First-principles data

At the GGA-PBE level, Co$_3$RuSi$_8$ (space group R$\bar{3}$m) (uniaxial strain ∥ [1$\bar{1}$00]: +2.4%, transverse dimensions constant) shows a calculated VBM–CBM gap of 0.00 eV.
According to GGA-PBEsol, InGaN2 (space group P3m1) has a lowest optical phonon frequency at Γ (imaginary shown as negative) of 104.3 1/cm.
At the GGA-PBEsol level, Al$_2$GaGdO$_6$ (space group Cm) shows a ΔH$_f$ of -2.82 eV per atom.
At the MACE-MPA-0 (machine-learned potential) level, molybdenum shows a bulk modulus B of 307 GPa. In experiments on it, the bulk modulus is 262.6 GPa (bcc, 298 K).
According to GLLB-SC, anti-Ruddlesden-Popper Ca$_4$P$_2$O has a conduction-band effective mass of 0.34 m₀.
According to GGA-PBE, Ni$_3$CoB$_2$ (space group Fmm2) ((001) biaxial strain, ε = -0.75%) has a magnetization M of 0.14 μB/atom.
At the r²SCAN level, Fe$_3$SrO$_4$ (space group R$\bar{3}$c) shows a maximum local spin moment of 3.620 μ_B.
At the GGA-PBEsol level, Y2InAlN4 (space group P3m1) shows a shear modulus (VRH average) of 38.42 GPa, an isotropic Young's modulus in the Voigt–Reuss–Hill (VRH) scheme of 104.9 GPa, a C$_{11}$ of 188.7 GPa, a C$_{12}$ of 106.0 GPa and a C$_{13}$ of 105.8 GPa.
At the GGA-PBE level, titanium (space group Fm$\bar{3}$m) (+3% biaxial strain in (110), no Poisson relaxation) shows a DOS within ~0.2 eV of E$_F$ of 1.845 states/eV per atom, an average band velocity magnitude at E$_F$ of 3.125 10⁵ m/s, an energy difference ΔE with respect to the unstrained lattice of 18.66 meV atom⁻¹ and a mean in-plane normal stress in the tension-positive convention of 6.717 GPa.
At the GGA-PBE level, WZrN$_2$ (space group P$\bar{3}$m1) (remark: doubtful) shows an average band velocity magnitude at E$_F$ of 3.546 10⁵ m/s.
According to DFT-LDA, YGaIn$_2$N$_4$ (space group Pm) (+2% strain applied along the [001] axis) has a conduction-band effective mass of 0.11 m₀.
According to HSE06@PBE, AlIn$_3$P$_2$As$_2$ (space group Cm) (+2% biaxial strain in (001), no Poisson relaxation) has a calculated VBM–CBM gap of 1.03 eV.
According to GGA-PBEsol, ZrGe$_3$Si$_2$N$_8$ (space group Pm) (remark: doubtful) has a hole effective mass (harmonic mean over directions) of 1.602 m₀.
At the GGA-PBEsol level, alpha-PbO2-type tin dioxide (space group Pbcn) shows a volumetric mass density of 6.957 g/cm³, a mean distance to the closest neighbouring atom of 2.045 angstrom, a cell length a of 4.752 angstrom, a unit-cell parameter b of 5.759 angstrom, a c-axis lattice parameter of 5.258 angstrom and a mean distance d$_{avg}$ of the 6 nearest atoms from the Sn site of 2.078 angstrom. Measurements on it find a = 4.714, b = 5.727, c = 5.214 Å (powder, X-ray diffraction, on the paper's own axes). Measurements on SnO2 (tetragonal, P42/mnm) find a density of 6.85 g/cm³ (298 K).
According to GW (G0W0 from PBE), antifluorite sodium sulfide (space group Fm$\bar{3}$m) ((001) biaxial strain, ε = -1.6%) has a calculated VBM–CBM gap of 4.24 eV.
At the GGA-PBE level, AlB$_2$N$_3$ (space group Cm) shows a static dielectric constant ε$_0$ of 8.6.
At the Stillinger-Weber (force field) level, Zn4S2SeTe (space group P3m1) shows a V/N of 23.1 A^3/atom.
At the WC level, CsBr2F (space group P4/mmm) (remark: without LO-TO splitting) shows a maximum zone-center phonon frequency (no LO-TO splitting) of 271 1/cm.
At the PBEsol+D3 level, trigonal Te (space group P3221) shows a V/N of 30.9 A^3/atom. In experiments on it, the volume is 34.00 Å³/atom (diffraction).
At the GGA-PBEsol level, ordered In0.75Ga0.125Al0.125N (space group No. 156) (-4.5% strain along the [0001] axis, no transverse cell relaxation) shows a uniaxial stress (tension positive) of -12.00 GPa.
At the GGA-PBEsol level, MoW$_2$C$_3$Si$_3$ (space group I4mm) shows a DOS within ~0.2 eV of E$_F$ of 0.381 states/eV per atom.
According to PET-OMat-S (machine-learned potential), Pd3Au5 (space group P4mm) has a V/N of 16.9 A^3/atom.
At the MACE-MPA-0 (machine-learned potential) level, RuTiSr$_2$O$_6$ (space group I4/m) ((100) biaxial strain, ε = -1.2%) shows an energy difference ΔE with respect to the unstrained lattice of 2.892 meV atom⁻¹ and a mean in-plane normal stress in the tension-positive convention of -3.114 GPa.
At the DFT-LDA level, ZnPt$_3$O$_4$ (space group Pm$\bar{3}$n) shows a calculated VBM–CBM gap of 0.00 eV.
At the GGA-PBEsol level, a sheet of TiVO4 (-1.5% uniaxial strain in its plane, at right angles to a shortest lattice vector) shows a DOS within ~0.2 eV of E$_F$ of 0.609 states/eV per atom, a spin polarization near the Fermi level of 99.80 %, a maximum local spin moment of 0.919 μ_B, an energy difference ΔE with respect to the unstrained lattice of 2.883 meV atom⁻¹ and a uniaxial membrane stress (negative in compression) of -2.199 N/m.
At the GGA-PBEsol level, Ge$_2$COS (space group Cc) (+1.5% biaxial strain in (001), no Poisson relaxation) shows a conduction-band effective mass of 0.36 m₀.
At the DFT-LDA level, aluminum nitride shows a V/N of 10.3 A^3/atom. In experiments on it, the volume is 10.43 Å³/atom (diffraction).
According to r²SCAN, TiSiC2 (space group P3m1) (-1% biaxial strain in the (0001) plane) has an energy difference ΔE with respect to the unstrained lattice of 2.845 meV atom⁻¹ and a mean in-plane normal stress in the tension-positive convention of -3.531 GPa.
According to GGA-PBE, Ni2PtRuSi4 (space group Pm, No. 6) (ε_[100] = +1.5%, uniaxial) has a longest center-to-vertex distance in the Pt coordination polyhedron of 2.903 angstrom and an avg. transverse strain ε$_T$ of -0.606 %.
At the DFT-LDA level, a 2D form of lead bromide shows a conduction-band effective mass of 0.29 m₀.
According to r²SCAN, orthorhombic barium titanate has a calculated minimum direct energy gap of 2.725 eV. When BaTiO3 (tetragonal, P4mm) is measured, the smallest direct gap is 3.05 eV (single crystal, 298 K, from k^2 extrapolation, optical absorption edge).
According to PET-OMat-S (machine-learned potential), AlAgMn$_6$C$_2$ (space group P4/mmm) has a V/N of 11.6 A^3/atom.